Experiment gives HfO2 (P21/c) a volume of 11.53 Å³/atom (diffraction). HfO2 [P42/nmc] was studied in r²SCAN, where its average volume per atom equals 11.1 A^3/atom.
When Sn (I41/amd) is measured, the volume is 27.06 Å³/atom (298 K, diffraction). Within GFN1-xTB (tight binding), tin (Sn) [Pm$\bar{3}$m] (started as Pm-3m) is found to have an average volume per atom of 24.4 A^3/atom.
tungsten triselenide (WSe$_3$) [Pm$\bar{3}$m] was studied in PBE, where its E$_{form}$ equals 0.20 eV/atom.
A15 trivanadium silicide [Pm$\bar{3}$n] (+1% biaxial strain in the (111) plane, other dimensions held) was studied in PET-MAD-S 1.6 (machine-learned potential) (remark: without LO-TO splitting), where its highest optical phonon frequency at Γ equals 351 cm⁻¹.
Within PBEsol, sodium hydrosulfide (NaHS) [P2$_1$/m] (+3.6% shear strain between [001] and [010]) is found to have a lowest Γ-point phonon frequency excluding acoustic modes (imaginary reported as negative) of 76.28 cm⁻¹.
BaNbIr$_6$Si$_4$ [P6/mmm] was studied in PET-OMat-S (machine-learned potential), where its average volume per atom equals 16.7 A^3/atom.
Mn$_2$IrPd [C2/m] was studied in PBE, where its electronic density of states near the Fermi level (within about 0.4 eV) equals 0.978 states/eV per atom and its max. atomic spin moment m$_s$ equals 3.119 μ_B.
Within SevenNet-l3i5 (machine-learned potential), ordered Mg$_{0.5}$Zn$_{0.5}$SiO$_3$ [R3] (remark: without LO-TO splitting) is found to have a highest optical phonon frequency at Γ of 749 cm⁻¹.
Within LDA, MgCdSeTe [P3m1] is found to have an average volume per atom of 30.0 A^3/atom.
Na2CoGaO4 [C2/m] (+2.4% uniaxial strain along [010], other dimensions held) was studied in PET-OMat-S+D3(BJ) (machine-learned potential), where its E$_{strained}$ − E$_{unstrained}$ equals 4.850 meV per atom and its uniaxial stress σ (positive in tension) equals 6.428 GPa.
ordered SnS$_{1.4}$Se$_{0.6}$ [P3m1] was studied in PBE+D3(BJ), where its crystallographic density D$_x$ equals 4.983 g/cc, its mean nearest-neighbor separation equals 2.624 Å, its a-axis lattice constant equals 3.720 Å, its unit-cell parameter c equals 29.34 Å and its average Sn-site bond length (6 nearest neighbors) equals 2.628 Å.
Within PBE, YRh$_3$C [Pm$\bar{3}$m] (+1.5% uniaxial strain along [111]) (remark: without LO-TO splitting) is found to have a highest optical phonon frequency at Γ of 326 cm⁻¹.
Hf$_2$Zr$_2$N$_3$ [R3m] (+1.6% biaxial strain in the (0001) plane, other dimensions held) was studied in r²SCAN+rVV10, where its electronic density of states near the Fermi level (within about 0.2 eV) equals 0.622 states/eV per atom.
Within PBE, K2MgSnO4 [F-43m] is found to have an E$_{form}$ of -1.67 eV/atom.
Within PBE, RhCo$_2$ [C2/m] is found to have an average volume per atom of 12.2 A^3/atom.
Within SCAN, SnSiC2 [P63mc] (-1.5% uniaxial strain along [0001], other dimensions held) is found to have a computed band gap of 1.43 eV.